DFT results

Crystal; Space group; System; Functional; Remark; Result; observed
BAlAsN; P3m1; -; LDA; -; volume per atom 12.1 Å3/atom; -
thallium lead iodide; Pm-3m; -; r2SCAN; -; volume per atom 49.5 Å3/atom; TlPbI3 (Cmcm): volume = 40.81 Å³/atom (diffraction)
Cd2HgS3; I-4m2; -; revPBE; -; volume per atom 27.2 Å3/atom; -
HfVSe4; Cmmm; uniaxial strain ε = +1% along [100]; PBEsol; -; volume per atom 22.9 Å3/atom; -
WCrO6; P4/mmm; -; PBEsol; -; formation energy -1.70 eV per atom; -
Zn5S2Se2Te; R3m; (0001) plane strained biaxially by -0.8%; Stillinger-Weber (force field); -; volume per atom 22.7 Å3/atom; -
CaSnPb2; P4/mmm; -; LAK; -; density of states N(E) averaged over approximately EF ± 0.2 eV 0.323 states/eV per atom; -
Pd8In2Se; P4/mmm; +4.5% shear deformation between [100] and [001]; LDA; -; "⟨dNN⟩ 2.603 Å; distance from indium to the closest atom in its first coordination shell 2.720 Å; maximum first-shell bond length around indium 2.856 Å"; -
Fe2CoNi; Amm2; -; r2SCAN; doubtful: it relaxed to a cell whose proportions differ from the given one's by over 8%; volume per atom 11.4 Å3/atom; -
CSiO4; P21; -; r2SCAN; doubtful: it includes the strain energy of another functional's geometry; formation energy -1.95 eV per atom; -
Hg2ZnTe3; C2; -; HSE06; -; computed band gap Eg 1.26 eV; -
Ba4Y2ScAlSe10; Cm; -; r2SCAN; -; volume per atom 29.6 Å3/atom; -
Zr3Ta3C4; P3m1; -; r2SCAN; -; computed band gap Eg 0.00 eV; -
Hf3SnSSe7; -; sheet; HSE03; -; ionisation energy 6.11 eV; -
cubic lanthanum dihydride; -; initially I4/mmm; PBE+D4; -; "density of states N(E) averaged over approximately EF ± 0.2 eV 0.286 states/eV per atom; ⟨vF⟩ 5.574 10⁵ m/s; energy difference ΔE with respect to the fluorite structure 0.88 meV atom⁻¹"; -
Zn3SeTe2; P63mc; -; PBE; without LO-TO splitting; maximum zone-center phonon frequency (no LO-TO splitting) 219 cm^-1; -
Ag3AsO3; R3c; (0001) plane strained biaxially by +1%; PBEsol; -; "lattice parameter along the a axis 8.084 Å; c-axis length 10.30 Å; density 7.629 g/cm³; ⟨dNN⟩ 1.977 Å; distance from silver to the closest atom in its first coordination shell 2.236 Å; maximum first-shell bond length around silver 2.541 Å"; -
W4SeS7; Cm; (100) plane strained biaxially by -2.4%; PET-MAD-S 1.6+D3(BJ) (machine-learned potential); -; volume per atom 17.6 Å3/atom; -
HfSSe; -; sheet; PBEsol; -; electron affinity 5.08 eV; -
K2TeCl6; P21/c; -; r2SCAN; -; formation energy -1.45 eV per atom; -
AlB2-type tantalum diboride; P6/mmm; at p = 2 GPa; PBEsol; -; "density of states N(E) averaged over approximately EF ± 0.2 eV 0.332 states/eV per atom; ⟨vF⟩ 8.864 10⁵ m/s"; -
RbCd4P3; R-3m; -; PBEsol; -; lowest zone-center optical phonon frequency (negative if imaginary) 39.20 cm^-1; -
MoWO5; I4mm; at p = 15 GPa; PBE; -; density of states N(E) averaged over approximately EF ± 0.2 eV 0.436 states/eV per atom; -
NiFe; Pm-3m; -; PBE; doubtful: it includes the strain energy of another functional's geometry; energy per atom referenced to the P4/mmm structure 144.9 meV atom⁻¹; -